First-principles data

| crystal | space group | case | measured | theory | volume [Å³ per atom] |
|---|---|---|---|---|---|
| SnMoS2Te2 | P-6m2 | - | - | rev-vdW-DF2 | 24 |
| rhombohedral TaBiBa2O6 | - | - | - | CHGNet 0.3.0 (machine-learned potential) | 16 |
| CrB-type niobium monoboride | - | +1% uniaxial strain along [100] | unstrained NbB (Cmcm): volume 11.39 Å³/atom (diffraction) | PET-OMAD-S (machine-learned potential) | 11 |
| HfK2HF5 | No. 38 | at 8 GPa | - | optB88-vdW | 12 |
| NiCs2BrCl5 | No. 107 | +1.2% biaxial strain in the (001) plane | - | PET-OMat-S (machine-learned potential) | 33 |
| hexagonal chromium disilicide | - | -0.75% biaxial strain in the (0001) plane | unstrained CrSi2 (P6422): volume 12.02 Å³/atom (diffraction) | PET-MAD-S 1.6 (machine-learned potential) | 12 |
| RuBaO4 | No. 141 | - | - | HSE06 | 19 |
| InAl4NSb4 | R3m | - | - | r2SCAN | 27 |
| In2CoFe4 | No. 166 | +1.5% uniaxial strain along [0001] | - | PBEsol | 13 |
| TlRhFeZr | No. 216 | - | - | r2SCAN | 16 |
| TaAg8 | I4/mmm | - | - | PBEsol | 17 |
| Sc2H2FBr3 | No. 156 | - | - | r²SCAN+D3(BJ) | 17 |